Calculated properties

Q: What does DFT (PBE) give for MgZnSn2O6 [Cm, monoclinic]?
A: The calculated band gap Eg is 1.63 eV.

Q: What does DFT (PBEsol) give for La2ScAlO6 [R-3, rhombohedral] (+1% strain applied along the [1-100] axis)?
A: The calculated band gap Eg is 3.95 eV.

Task: estimate the HSE06@PBE result for barium aluminum tantalate [P4/mmm, tetragonal].
Answer: calculated band gap Eg 2.80 eV

Q: What does DFT (PBE) give for TaVC2 [P4/mmm, tetragonal] (pressure: 5 GPa)?
A: The calculated band gap Eg is 0.00 eV.

Q: What does DFT (PBEsol) give for hexagonal close-packed elemental ruthenium (-0.5% biaxial strain parallel to (0001))?
A: The calculated band gap Eg is 0.00 eV.
In experiments on unstrained Ru (P63/mmc), the band gap is 0 eV (a metal, no gap).

Q: What does DFT-LDA give for rutile GeO2 [P42/mnm] (-2% biaxial strain in the (001) plane)?
A: The calculated band gap Eg is 1.74 eV.
Experimentally, unstrained GeO2 (rutile, P42/mnm) has a band gap of 4.6 eV.

Q: What does DFT (r2SCAN) give for 4H-carborundum (pressure: 8 GPa)?
A: The calculated band gap Eg is 2.62 eV.
Experiment gives SiC (4H, P63mc) at ambient pressure a band gap of 3.28 eV (300 K).

Task: estimate the DFT-LDA result for Mo2Se3Te [Pmn2_1, orthorhombic].
Answer: calculated band gap Eg 0.72 eV
In experiments on Mo2Se3Te (alloy, P63/mmc), the optical gap is 1.42 eV (1 layer, photoluminescence peak).